DFT results

ordered In0.6Ga0.4P0.8Sb0.2 (Cm)
functional: r²SCAN
a-axis length: 7.140 Å
b: 4.141 Å
c-axis lattice parameter: 17.21 Å
crystal density: 4.808 g/cm^3
average nearest-neighbor distance: 2.480 Å
average nearest-neighbor distance around P (CN = 4): 2.496 Å

Ba2Nb5O9 (P4/mmm), Sc at the Ba position (ScBa), 1 in every 4 substituted
functional: r²SCAN
a-axis length: 4.183 Å
c-axis lattice parameter: 12.19 Å
mean dopant–neighbour distance over the 12 closest atoms: 2.765 Å
volume change per atom: -0.311 %

NiAl2O4 spinel, Co at the Ni position (CoNi), doped with 25% cobalt
functional: r²SCAN
a-axis length: 8.082 Å
mean dopant–neighbour distance over the 4 closest atoms: 1.959 Å
volume change per atom: 0.577 %

Mg4La5Ag (P4/mmm)
functional: r²SCAN
a-axis length: 3.957 Å
c-axis lattice parameter: 19.60 Å

CaZn7O8 (P3m1)
functional: r²SCAN
a-axis length: 6.620 Å
c-axis lattice parameter: 5.261 Å

ZrRhPdAu (Pmmm), Co at the Pd position (CoPd), 1 in every 8 substituted
functional: r²SCAN
a-axis length: 3.814 Å
b: 4.025 Å
c-axis lattice parameter: 4.206 Å
mean dopant–neighbour distance over the 12 closest atoms: 2.798 Å
volume change per atom: -0.842 %

ordered PtNiGe1.25Si0.75 (Cm), Co at the Ni position (CoNi) (next to 3 Ge and 3 Si), 1 in every 8 substituted
functional: r²SCAN
a-axis length: 10.85 Å
b: 7.098 Å
c-axis lattice parameter: 5.981 Å
mean dopant–neighbour distance over the 6 closest atoms: 2.359 Å
volume change per atom: -0.396 %

CuInTe2 (R3m)
functional: r²SCAN
a-axis length: 4.394 Å
c-axis lattice parameter: 21.73 Å

Ni2CuIn2 (P-3m1)
functional: GGA-PBEsol
a-axis length: 4.119 Å
c-axis lattice parameter: 5.282 Å

Au3Ag2In (P-6m2)
functional: r²SCAN
a-axis length: 2.997 Å
c-axis lattice parameter: 14.15 Å

ordered Mg0.5Cd0.5Te (Pmc2_1), Bi at the Mg position (BiMg), 1 in every 8 substituted
functional: r²SCAN
a-axis length: 4.639 Å
b: 8.021 Å
c-axis lattice parameter: 7.594 Å
mean dopant–neighbour distance over the 4 closest atoms: 3.151 Å
volume change per atom: 2.284 %

ordered SnS1.5Se0.5 (C2), Sb at the S position (SbS) (site 2 of 2), 1 in every 18 substituted
functional: r²SCAN
a-axis length: 11.89 Å
b: 5.862 Å
c-axis lattice parameter: 5.985 Å
mean dopant–neighbour distance over the 2 closest atoms: 2.813 Å
volume change per atom: 0.654 %

Ca2ScRh7P3 (I-4m2)
functional: r²SCAN
a-axis length: 4.000 Å
c-axis lattice parameter: 26.21 Å

ordered In0.125Al0.875P0.5As0.5 (Pm), Si at the P position (SiP) (site 2 of 4), 1 in every 16 substituted
functional: r²SCAN
a-axis length: 6.880 Å
b: 3.971 Å
c-axis lattice parameter: 13.12 Å
mean dopant–neighbour distance over the 4 closest atoms: 2.424 Å
volume change per atom: 0.432 %

Au2In, (101) film, ca. 9 Å thick
functional: GGA-PBEsol
a-axis length: 5.510 Å
b: 5.601 Å
average nearest-neighbor distance: 2.780 Å
vertical height h between the lowest and highest atoms: 7.237 Å

Pd3In7 (Im-3m)
functional: r²SCAN
a-axis length: 9.498 Å
experiment: a = 9.428 Å (Ru3Sn7 type, grown from In flux, powder XRD)

D019 Ti3Sn (P6_3/mmc), Ga at the Sn position (GaSn), 1 in every 6 substituted
functional: r²SCAN
a-axis length: 5.856 Å
c-axis lattice parameter: 4.730 Å
mean dopant–neighbour distance over the 12 closest atoms: 2.869 Å
volume change per atom: -1.510 %

Ti3MnRh2 (P4/mmm), Zr substituting for Ti (14-fold site), 1 in 12
functional: r²SCAN
a-axis length: 3.069 Å
c-axis lattice parameter: 9.154 Å
mean dopant–neighbour distance over the 14 closest atoms: 2.855 Å
volume change per atom: 1.847 %

WAlO4 (C2/m)
functional: HSE
a-axis length: 9.097 Å
b: 5.707 Å
c-axis lattice parameter: 4.552 Å
crystal density: 7.730 g/cm^3
average nearest-neighbor distance: 1.897 Å
β angle of the conventional unit cell: 92.38 deg
experiment: a = 9.069, b = 5.705, c = 4.541 Å (X-ray diffraction, on the paper's own axes), density = 7.69 g/cm³ (single crystal)

Bi2MnNiO6 (P21/c), Sb substituting for Bi, 1 in 8
functional: HSE
a-axis length: 5.338 Å
b: 5.652 Å
c-axis lattice parameter: 9.389 Å
mean dopant–neighbour distance over the 8 closest atoms: 2.499 Å
volume change per atom: 1.340 %

ZrVTe4 (P2/m)
functional: r2SCAN+D3(BJ)
a-axis length: 6.597 Å
b: 3.810 Å
c-axis lattice parameter: 6.685 Å
crystal density: 6.450 g/cm^3
average nearest-neighbor distance: 2.783 Å
β angle of the conventional unit cell: 90.17 deg

MgCrP2O7 (C2)
functional: HSE
a-axis length: 6.661 Å
b: 8.345 Å
c-axis lattice parameter: 4.548 Å

InGaS3 (Cmc2_1)
functional: r2SCAN+D3(BJ)
a-axis length: 3.763 Å
b: 19.20 Å
c-axis lattice parameter: 6.153 Å
crystal density: 4.194 g/cm^3
average nearest-neighbor distance: 2.327 Å
⟨dNN⟩ for S: 2.288 Å
experiment: a = 3.811, b = 19.06, c = 6.194 Å (on the paper's own axes)

IrAu2Zn6 (C2/m)
functional: r²SCAN
a-axis length: 9.001 Å
b: 3.839 Å
c-axis lattice parameter: 8.221 Å
crystal density: 12.38 g/cm^3
average nearest-neighbor distance: 2.634 Å
β angle of the conventional unit cell: 112.4 deg

Mg3AgIn12 (P4/mmm)
functional: r²SCAN
a-axis length: 4.579 Å
c-axis lattice parameter: 18.30 Å

Y6NiBr10 (P-1), Te at the Br position (TeBr) (site 4 of 5), 1 in every 20 substituted
functional: HSE
a-axis length: 7.335 Å
b: 9.063 Å
c-axis lattice parameter: 9.187 Å
mean dopant–neighbour distance over the 2 closest atoms: 2.874 Å
volume change per atom: 0.455 %

Sr2Pt4CuAl3 (P-4m2)
functional: r²SCAN
a-axis length: 4.342 Å
c-axis lattice parameter: 10.26 Å

YScCu2Ga2 (P-3m1), Zr substituting for Sc, 1 in 6
functional: r²SCAN
a-axis length: 4.256 Å
c-axis lattice parameter: 6.809 Å
mean dopant–neighbour distance over the 12 closest atoms: 2.850 Å
volume change per atom: 0.122 %

Y2Zn6Ge3 (P31m)
functional: r²SCAN
a-axis length: 7.526 Å
c-axis lattice parameter: 3.990 Å

Hf2TiS4Se2 (C2/m)
functional: HSE06+D3
a-axis length: 18.64 Å
b: 3.589 Å
c-axis lattice parameter: 6.095 Å
crystal density: 5.630 g/cm^3
average nearest-neighbor distance: 2.500 Å
β angle of the conventional unit cell: 91.34 deg

Mg7In (C2/m), Zn at the In position (ZnIn), 1 in every 4 substituted
functional: r²SCAN
a-axis length: 6.316 Å
b: 6.295 Å
c-axis lattice parameter: 9.444 Å
mean dopant–neighbour distance over the 12 closest atoms: 3.085 Å
volume change per atom: -1.373 %

CaRu2Ga3 (Cmcm), Pd substituting for Ru, 1 in 8
functional: r²SCAN
a-axis length: 9.669 Å
b: 7.802 Å
c-axis lattice parameter: 5.748 Å
mean dopant–neighbour distance over the 8 closest atoms: 2.641 Å
volume change per atom: 0.189 %